First-principles data

Ti4ZrV3C4 in R3m; PBEsol (remark: without LO-TO splitting); highest phonon wavenumber at q = 0 (without LO–TO splitting) 732 1/cm
3R-MoS2 in R3m; rev-vdW-DF2 (remark: without LO-TO splitting); highest phonon wavenumber at q = 0 (without LO–TO splitting) 457 1/cm [experimental value: MoS2 (P63/mmc): highest zone-centre phonon 470 cm⁻¹ (300 K, infrared reflectivity)]
BaMg4Ga2Si in P4/mmm; PBEsol (remark: without LO-TO splitting); highest phonon wavenumber at q = 0 (without LO–TO splitting) 282 1/cm
Cr2Ta2C3 in C2/m; PBEsol (remark: without LO-TO splitting); highest phonon wavenumber at q = 0 (without LO–TO splitting) 780 1/cm
TiMoSi3C5 in P3m1, +2% biaxial strain in the (0001) plane, other dimensions held; PBEsol (remark: without LO-TO splitting); highest phonon wavenumber at q = 0 (without LO–TO splitting) 778 1/cm
Hf2ZrGa3 in Cmmm, +1.5% biaxial strain in the (001) plane; r²SCAN (remark: without LO-TO splitting); highest phonon wavenumber at q = 0 (without LO–TO splitting) 217 1/cm
Ag2TeI4 in I4/m, -1.6% biaxial strain in the (100) plane; HSE06 (remark: without LO-TO splitting); highest phonon wavenumber at q = 0 (without LO–TO splitting) 133 1/cm
La4Ga2Sn3Ge3 in C2; r²SCAN (remark: without LO-TO splitting); highest phonon wavenumber at q = 0 (without LO–TO splitting) 231 1/cm